Calculated properties

When indium (In) in I4/mmm is calculated with r2SCAN, the resistivity ρ at 300 K is 10.9 micro-ohm cm. Experiment gives In (I4/mmm) a resistivity of 8.37 μΩ cm (293 K, handbook value).
When the Ti-W-Al compound TiWAl in Cmcm (on the lattice of VWAl) is calculated with r2SCAN, the resistivity ρ at 300 K is 33.5 micro-ohm cm.
When YCuZn in Cmcm (on the lattice of YPdZn) is calculated with r2SCAN, the resistivity ρ at 300 K is 33.1 micro-ohm cm.
When TiNbIn2 in P4/mmm is calculated with PBEsol, the resistivity ρ at 300 K is 17.6 micro-ohm cm.
We ran r2SCAN on W5TaAl2 in P-4m2 and found that its resistivity ρ at 300 K is 28.2 micro-ohm cm.
We ran r2SCAN on BaMgIn3 in I-4m2 and found that its resistivity ρ at 300 K is 29.0 micro-ohm cm.
When the molybdenum cobalt boride Mo2CoB2 in Immm is calculated with PBEsol, the resistivity ρ at 300 K is 19.1 micro-ohm cm.
When Zr3CN in R32 is calculated with r2SCAN (remark: doubtful), the resistivity ρ at 300 K is 125.8 micro-ohm cm.